Calculated properties

I2 Mo1 (Cmce) by HSE06 (remark: it relaxed far from the starting structure) → length of lattice vector a 17.398 Å, lattice parameter b 12.780 Å, unit-cell parameter c 12.773 Å [experiment: a = 15.803, b = 12.562, c = 12.562 Å (diffraction, on the paper's own axes)]
B1 HfN by LAK → heat of formation -1.72 eV atom⁻¹ [experiment: formation enthalpy -88.2 kcal/mol (B1, 298 K)]
tetragonal U3Si by AM05 → heat of formation -0.26 eV atom⁻¹ [experiment: formation enthalpy -100 kJ/mol (fluorine bomb calorimetry)]
Ag2 Ge1 S3 (Cmc21) by HSE06+D3 → calculated VBM–CBM gap 1.77 eV [experiment: band gap 1.98 eV (optical absorption edge)]
Cr1 P4 (C2/c) by HSE06 → length of lattice vector a 5.175 Å, lattice parameter b 10.887 Å, unit-cell parameter c 5.992 Å, lattice parameter β 111.70 ° [experiment: a = 5.192, b = 10.761, c = 5.77 Å (powder X-ray diffraction, on the paper's own axes)]
cubic FeS2 by r2SCAN+rVV10 → longitudinal elastic wave velocity 8.40 km/s, transverse acoustic velocity 5.40 km/s, θ_Debye 747 K [experiment: longitudinal speed of sound 8.4 km/s (pyrite), transverse speed of sound 5.05 km/s (pyrite), Debye temperature 630 K (cubic, calorimetric)]
P1 Yb1 (Fm-3m) by vdW-DF-cx → heat of formation -1.28 eV atom⁻¹
MgAl2O4 spinel by r2SCAN0 (remark: of the electrons alone, at long wavelengths) → index of refraction 1.66, Δn 0.000 [experiment: refractive index 1.723 (spinel, at 589 nm, synthetic)]
NaCl-type InTe by RPBE → volume 32.4 Å^3/atom [experiment: volume 29.22 Å³/atom (diffraction)]
orthorhombic VIr by B3LYP → local spin moment on V 0.74 μ_B
cubic perovskite SrGeO3 by r2SCAN → compression modulus 193 GPa [experiment: bulk modulus 203 GPa (powder, synchrotron X-ray diffraction at 22-55 GPa)]
spinel Na2WO4 by vdW-DF-cx → length of lattice vector a 9.165 Å [experiment: a = 9.13 Å (spinel, 298 K)]
Cu1 Y1 (Pm-3m) by RPBE → volume 21.9 Å^3/atom
α-Na3SbS4 by HSE06+D3 → highest zone-center phonon frequency with LO-TO splitting 422 cm^-1
wulfenite (PbMoO4) by PBEsol → highest zone-center phonon frequency with LO-TO splitting 877 cm^-1
defect chalcopyrite HgIn2Te4 (I-4) by HSEsol → calculated VBM–CBM gap 1.28 eV [experiment: band gap 0.86 eV (defect chalcopyrite (uncertain), 298 K)]
bismuthinite (Bi2S3) (Pnma) by B3LYP → calculated VBM–CBM gap 2.46 eV [experiment: band gap 1.3 eV (orthorhombic)]
Mg7Si4O14(OH)2 (C2) by RPBE → effective isotropic shear modulus μ 75.1 GPa, polycrystalline elastic modulus E 185 GPa, isotropic Poisson ratio ν 0.233
skutterudite EuOs4Sb12 by revPBE+D3 → local spin moment on Eu 6.79 μ_B, local spin moment on Os 0.07 μ_B
rock-salt SnTe by vdW-DF3-opt2 (remark: too near zero to be told from an imaginary frequency) → zone-centre transverse optical phonon frequency 9.14 cm^-1 [experiment: zone-centre TO phonon 25.8 cm⁻¹ (rock salt, 4 K)]
Al1 Sc2 (P63/mmc) by HSE06+D3 → volume 20.2 Å^3/atom
half-Heusler HfCoSb (F-43m) by HSE06+D3 → compression modulus 174 GPa
In1 O4 V1 (Cmcm) by PET-OMAD, Reuss's bound at 300 K, on a structure that the potential relaxed and DFT didn't → compression modulus 76 GPa [experiment: bulk modulus 69 GPa (powder, synchrotron X-ray diffraction in a diamond-anvil cell)]
scheelite-type NaIO4 by HSE06+D3 → heat of formation -0.63 eV atom⁻¹ [experiment: formation enthalpy -429.28 kJ/mol (298 K)]